First-principles data

Cd3ZnSe4 (space group P3m1), (11-20) surface, 10.5 Å film
functional: DFT (PBEsol)
calculated energy gap: 1.4 eV

AuAgI2(11-20) surface (space group R3m), 6.8 Å slab
functional: DFT (PBE)
remark: doubtful: the cells may differ in a second way, such as a distortion that only some of them made, so their differences needn't come from the stated change
calculated energy gap: 1.8 eV

CdSnP2(11-20) surface (space group R3m), 4.2 Å slab
functional: DFT (PBE)
calculated energy gap: 1.3 eV
expt.: bulk CdSnP2 (chalcopyrite, I-42d): band gap 1.17 eV (direct, lowest interband transition A)

Nb2SnS (space group Imm2)
functional: DFT (PBE)
calculated energy gap: 0.0 eV

WS2 (space group P63/mmc), two-dimensional structure, 1 ML
functional: DFT (LDA)
calculated energy gap: 2.0 eV
expt.: WS2 (tetralayer, P63/mmc): optical gap 1.49 eV (few layers, 4 layers, 300 K, photoluminescence)

Sc2VN3(10-10) surface (space group P-3m1), 13.3 Å slab
functional: DFT (PBE)
calculated energy gap: 0.0 eV

LaCoSi, (100)-cut slab, ~8 Å thick, indexed on the ordered crystal's axes, outermost Si replaced by As
functional: hybrid DFT (HSE06)
calculated energy gap: 0.0 eV

In2O3 (space group C2/m), (100) surface, 6.4 Å film
functional: PBE0+D3(BJ)
calculated energy gap: 3.2 eV
expt.: bulk In2O3 (bixbyite, Ia-3): band gap 2.9 eV (direct)

Ga2Al3NP4(010) surface (space group Cm), 7.4 Å slab
functional: DFT (PBEsol)
calculated energy gap: 1.4 eV

MgZnS2 (space group R3m), (11-20) surface, 3.9 Å film
functional: HSE06@PBE
calculated energy gap: 4.3 eV

HfZrSi2S2 (space group P4mm)
functional: DFT (PBE)
calculated energy gap: 0.0 eV

AlB5N6 (space group Cm)
functional: HSE06@PBE
calculated energy gap: 4.0 eV

In3PAs2 (space group Imm2)
functional: TPSS
remark: doubtful: the gap is so narrow that the bands may be crossed or inverted
calculated energy gap: 0.1 eV
expt.: In3PAs2 (alloy, F-43m): band gap 0.7 eV (0 K, transmission edge and photoluminescence)

Hf4Te3SO20 (space group Pm)
functional: DFT (PBE)
calculated energy gap: 1.5 eV

AlB2-type TaB2 (space group P6/mmm)
functional: DFT (PBE)
calculated energy gap: 0.0 eV
expt.: band gap 0 eV (metallic, no gap)

Ga2AlSb3(11-20) surface (space group P3m1), 8.8 Å slab
functional: HSE06@PBE
calculated energy gap: 1.2 eV